Computed values

DFT-PBEsol run on SrAuF₅ (P1̄, #2), using the CaAuF₅ cell parameters finished: lowest zone-center optical phonon frequency (negative if imaginary) = -162.4 1/cm, average high-frequency dielectric constant = 2.356, mean long-wavelength refractive index = 1.535
MGGAC run on SrMgTe₂ (R3̄m, #166) finished: direction-averaged hole mass mh (harmonic mean) = 0.410 m0
WC run on LaCo (R3̄m, #166) finished: calculated band gap = 0.0 eV
DFT-HSE06 run on Rb₂MnSnS₄ (I4̄2m, #121) finished: calculated band gap = 3.1 eV
SCAN+rVV10 run on TaZrWMo (P4mm, #99) finished: calculated band gap = 0.0 eV
r²SCAN+SOC run on NaCaLaF₆ (P3, #143) finished: atomic volume = 13 Å3/atom
DFT-PBEsol run on ZnZrO₃ (zinc zirconate) (R3c, #161) finished: K0 = 172 GPa
DFT-PBEsol run on BaAu₂PbTe₄ (I222, #23) (remark: doubtful: it relaxed to a cell whose proportions differ from the given one's by over 8%) finished: enthalpy of formation = -0.4 eV per atom
r²SCAN+SOC run on HfNbRh6 (P4/mmm) finished: atomic volume = 15 Å3/atom
PET-OMat-S (machine-learned potential) run on Zn₅NiO₆ (C2/m, #12) finished: lowest zone-center optical phonon frequency (negative if imaginary) = 124.3 1/cm
v2-sregTM run on PtAg₅ (P6̄2m, #189) finished: DOS near EF (about ±0.2 eV) = 0.293 states/eV per atom
DFT-HSE06 run on K2TeO4 (I4/mmm) finished: atomic volume = 15 Å3/atom [experimental value: K2TeO4 (Pnma): volume 18.52 Å³/atom (diffraction)]
HSEsol run on CuInSb (P2₁/m, #11) finished: calculated band gap = 0.0 eV
DFT (LDA) run on Hf₂Nb₃V₃S₁₂ (P1, #1) finished: direction-averaged hole mass mh (harmonic mean) = 4.277 m0
DFT-PBEsol run on La₄Ag₃Zn (P4/mmm, #123) (remark: without LO-TO splitting) finished: highest optical phonon frequency at Γ = 118 1/cm
DFT-PBEsol run on SrAuGa₃ (I4mm, #107) finished: basal-plane ρλ = 11.63 10⁻¹⁶ Ω m², ρλ along the c-axis = 16.85 10⁻¹⁶ Ω m², ν_VRH = 0.301, longitudinal sound velocity vl (polycrystalline) = 3.747 km/s, polycrystalline transverse sound velocity = 2.000 km/s, Debye temperature derived from elastic moduli = 242.4 K
DFT-PBEsol run on open-framework silicon (Si24) finished: calculated band gap = 0.4 eV [experimental value: band gap 1.29 eV (powder, optical absorption edge)]
DFT-HSE06 run on Ba₂MgAu (P4/mmm, #123) finished: atomic volume = 37 Å3/atom
PBEsol+SOC run on Hf5GeN8 (R-3m) (remark: doubtful: it includes the strain energy of another functional's geometry) finished: enthalpy of formation = -1.4 eV per atom
PBEsol0 run on ZnS (zinc sulfide) (P6₃mc, #186), under biaxial strain of +3% in the (0001) plane, other dimensions fixed finished: calculated Eg (direct) = 3.534 eV [experimental value: unstrained ZnS (β, F-43m): band gap 3.6 eV (0 K)]
DFT-r2SCAN run on CaFe₂Si₂N (I4/mmm, #139) finished: enthalpy of formation = -0.6 eV per atom
AM05 run on Cs₂MoOBr₅ (I4mm, #107) finished: enthalpy of formation = -1.6 eV per atom
DFT-r2SCAN run on Zn3SeTeS (Cc) finished: G_VRH = 29.98 GPa, VRH-averaged elastic modulus E = 77.59 GPa, highest phonon frequency at q = 0 for the cell used in the calculation = 299.8 1/cm, mixing enthalpy with respect to Cc Zn₃SeTe₂ and Cc Zn₃SeS₂ = 21.96 meV atom⁻¹, ν_VRH = 0.294, longitudinal sound velocity vl (polycrystalline) = 4.469 km/s
DFT-PBEsol run on HfTaSi₂O₇ (C2, #5) (remark: without LO-TO splitting) finished: highest optical phonon frequency at Γ = 1144 1/cm
DFT-PBEsol run on Y₂InSbO₇ (Ama2, #40), using the Y₂InBiO₇ cell parameters (remark: without LO-TO splitting) finished: highest optical phonon frequency at Γ = 731 1/cm
rSCAN run on WIrCu (P4/nmm) finished: calculated band gap = 0.0 eV
PET-OMAD-S (machine-learned potential) run on LiGaSnS₄ (I4̄, #82) finished: K0 = 25 GPa
DFT-PBEsol run on Ti₂Pb (P6₃/mmc, #194) finished: lowest zone-center optical phonon frequency (negative if imaginary) = 30.35 1/cm
DFT-PBEsol run on Sr₄TeSe₃ (R3̄m, #166) finished: direction-averaged hole mass mh (harmonic mean) = 0.475 m0, G_VRH = 27.11 GPa, VRH-averaged elastic modulus E = 67.11 GPa, elastic tensor component C11 = 76.42 GPa, elastic tensor component C12 = 21.72 GPa
HSEsol run on LuZr₄ (I4/m, #87), using the ScZr₄ cell parameters finished: DOS near EF (about ±0.2 eV) = 1.116 states/eV per atom
rVV10 run on MnSeF (P3m1), +1.5% shear strain between [11-20] and [1-100] finished: lowest zone-center optical phonon frequency (negative if imaginary) = 126.6 1/cm
SCAN+rVV10 run on HfNiCuIn (F4̄3m, #216) finished: DOS near EF (about ±0.2 eV) = 0.376 states/eV per atom, average Fermi velocity = 4.683 10⁵ m/s